Computed values

Sr2ZrSnO6 in P4/mbm, (100) surface, 5.8 Å film; HSE03; calculated band gap 3.92 eV
rock-salt CaS in Fm-3m; PBE; calculated band gap 2.29 eV [measured: band gap = 4.43 eV (roughly, an indirect gap between Γ and X, at an unstated temperature)]
ordered Ga0.5Al1.5BN3 in Cm; SCAN; calculated band gap 4.51 eV
hexagonal Y2O3 in P-3m1; WC; calculated band gap 4.13 eV [measured: Y2O3 (Ia-3): band gap = 5.6 eV (approximate)]